{"compound": "PbSr3Te4", "space_group": "P4/mmm", "system": "neutral native Sr interstitial (Sr(i)), cell size N_atoms = 32", "method": "DD-PBE0", "theoretical width of the largest electronic gap close to E_F [eV]": 1.191, "theoretical HOMO-LUMO gap [eV]": 1.191}
{"compound": "ZnMoO4", "space_group": "P2/c", "system": "Se substituting for O (3-fold site), 1 in 32", "method": "DSH+SOC", "theoretical width of the largest electronic gap close to E_F [eV]": 2.544, "theoretical HOMO-LUMO gap [eV]": 2.544, "measured": "ZnMoO4 (P2/c): optical gap 3.17 eV (at an unstated temperature, by optical absorption, on a powder of microcrystals)"}
{"compound": "SrSnS3", "space_group": "Cmcm", "system": "Te substituting for S (5-fold site), 1 in 18", "method": "evGW0@r²SCAN", "theoretical width of the largest electronic gap close to E_F [eV]": 1.065, "theoretical HOMO-LUMO gap [eV]": 1.065}
{"compound": "HgMgS2", "space_group": "R-3m", "system": "S-site I (I(S)), 1 out of 14", "method": "HSE06", "theoretical width of the largest electronic gap close to E_F [eV]": 1.640, "theoretical HOMO-LUMO gap [eV]": 0.000}
{"compound": "Mo2SSe3", "space_group": "Pmm2", "system": "neutral S vacancy, 48-atom cell", "method": "LDA", "theoretical width of the largest electronic gap close to E_F [eV]": 0.393, "theoretical HOMO-LUMO gap [eV]": 0.393}
{"compound": "BeAl2SiN4", "space_group": "I-42m", "system": "Pb substituting for Al, 1 in 16", "method": "DD-r²SCANH", "theoretical width of the largest electronic gap close to E_F [eV]": 3.075, "theoretical HOMO-LUMO gap [eV]": 2.109, "total spin magnetic moment of the cell [μB]": 1, "maximum local spin moment [μB]": 0.174}
{"compound": "Cr2Ba3S6", "space_group": "R-3c", "system": "S-site Sb (Sb(S)), 1 out of 24", "method": "r²SCANh", "remark": "not the ground state; doubtful", "theoretical width of the largest electronic gap close to E_F [eV]": 1.224, "theoretical HOMO-LUMO gap [eV]": 1.224, "total spin magnetic moment of the cell [μB]": 23, "maximum local spin moment [μB]": 3.284}
{"compound": "BeHg6Te7", "space_group": "R3", "system": "neutral Te vacancy (site 3 of 3), 28-atom cell", "method": "GGA-PBEsol", "theoretical width of the largest electronic gap close to E_F [eV]": 0.448, "theoretical HOMO-LUMO gap [eV]": 0.448}